First-principles data

Task: estimate the LDA+U result for pyrochlore Y<sub>2</sub>Mn<sub>2</sub>O<sub>7</sub>.
Answer: mean electron effective mass 0.84 m_e

Task: estimate the PBE+D3(BJ) result for Hf1 S3 Se1 Zr1 in No. 156 (uniaxial strain ∥ [0001]: +1%).
Answer: mean electron effective mass 0.49 m_e

Task: estimate the PBE result for a nanosheet of indium(III) chloride.
Answer: mean electron effective mass 0.82 m_e

Task: estimate the PBE result for Mg1 Mn1 Se2 in No. 115.
Answer: mean electron effective mass 1.38 m_e

Q: What does PBE give for matlockite-type BaFCl (under 1 GPa pressure)?
A: The mean electron effective mass is 0.56 m_e.

Q: What does r2SCAN give for Al2 Ba1 Hf1 O6 in No. 123?
A: The mean electron effective mass is 0.58 m_e.

Q: What does LDA give for ordered OsGe<sub>0.25</sub>Si<sub>0.75</sub> in No. 146 (-1.5% biaxial strain parallel to (11-20)) (remark: doubtful)?
A: The mean electron effective mass is 1.20 m_e.

Task: estimate the PBE result for Al4SbAs3 in P-43m (+1.5% uniaxial strain along [001]).
Answer: mean electron effective mass 0.13 m_e

Q: What does GLLB-SC give for Ge1 O6 Si2 in No. 21 (+2% biaxial strain in (001), no Poisson relaxation)?
A: The mean electron effective mass is 0.59 m_e.

Task: estimate the PBE result for HfZr3S8 in I-42m.
Answer: mean electron effective mass 0.28 m_e

Q: What does PBEsol give for TlCu7O4 in C2/m?
A: The mean electron effective mass is 0.16 m_e.

Q: What does AM05 give for Si3GeO8 in C2?
A: The mean electron effective mass is 0.61 m_e.

Task: estimate the PBE+D3(BJ) result for Al1 B7 N8 in No. 38.
Answer: mean electron effective mass 0.61 m_e

Task: estimate the PBEsol result for Pb5CdS6 in C2/m (remark: doubtful).
Answer: mean electron effective mass 0.20 m_e

Task: estimate the GLLB-SC result for C1 O8 Si3 in No. 5 (+0.75% biaxial strain parallel to (001)).
Answer: mean electron effective mass 0.56 m_e

Task: estimate the r2SCAN result for Al2 As2 Ga1 P1 in No. 156 (uniaxial strain ∥ [0001]: +1.5%).
Answer: mean electron effective mass 0.34 m_e

Task: estimate the BLYP result for Ge2 Mg1 O5 in No. 63 (under 5 GPa pressure).
Answer: mean electron effective mass 0.31 m_e

Q: What does r2SCAN give for C1 O6 Si2 in No. 21?
A: The mean electron effective mass is 0.54 m_e.

Task: estimate the PBEsol+D3(BJ) result for 6H-SiC in P63mc (+1.5% biaxial strain in the (0001) plane, other dimensions held).
Answer: mean electron effective mass 0.41 m_e
In experiments on unstrained SiC (6H, P63mc), the electron mass is 0.69 m_e.

Task: estimate the PBEsol result for cubic SrTiO3 in Pm-3m.
Answer: mean electron effective mass 0.54 m_e
Experimentally, it has an electron mass of 1.8 mₑ (roughly, a density-of-states mass, at light doping, below 9 K, from the electronic specific heat, on Nb-doped single crystals).

Task: estimate the r2SCAN result for LaBiAl2O6 in I-42m (at 1.5 GPa).
Answer: mean electron effective mass 0.31 m_e

Q: What does PBEsol give for Ge3 Hf3 N8 in No. 174?
A: The mean electron effective mass is 0.33 m_e.

Q: What does PBEsol give for TiSiO4 in P2 (remark: doubtful)?
A: The mean electron effective mass is 5.18 m_e.

Q: What does PBEsol give for Al1 In1 N3 Sc1 in No. 156?
A: The mean electron effective mass is 0.52 m_e.

Q: What does PBEsol give for Rb2TeCl3Br3 in R3m (remark: doubtful)?
A: The mean electron effective mass is 0.46 m_e.

Task: estimate the r²SCAN+D3(BJ)-ATM result for MgS in P63mc (-2.25% biaxial strain in the (11-20) plane).
Answer: mean electron effective mass 0.28 m_e

Task: estimate the WC result for titanium dioxide-II (remark: doubtful).
Answer: mean electron effective mass 1.96 m_e
As measured, TiO2 (anatase, I41/amd) has an electron mass of 1 m_e (single crystal).

Task: estimate the r2SCAN result for ordered Ga<sub>0.5</sub>Al<sub>1.5</sub>O<sub>3</sub> in No. 8.
Answer: mean electron effective mass 0.39 m_e

Q: What does r2SCAN give for smithsonite (zinc carbonate) (lattice parameters set to NiCO<sub>3</sub> values)?
A: The mean electron effective mass is 0.73 m_e.

Q: What does r2SCAN give for Au1 Cs1 Se1 in No. 63 (+0.75% biaxial strain parallel to (001))?
A: The mean electron effective mass is 0.37 m_e.

Q: What does PBEsol give for Mg1 S4 Se1 Zn4 in No. 160 (+0.75% biaxial strain parallel to (10-10))?
A: The mean electron effective mass is 0.16 m_e.

Q: What does PBEsol give for ordered Cd<sub>0.8</sub>Mg<sub>0.2</sub>Te in No. 160?
A: The mean electron effective mass is 0.08 m_e.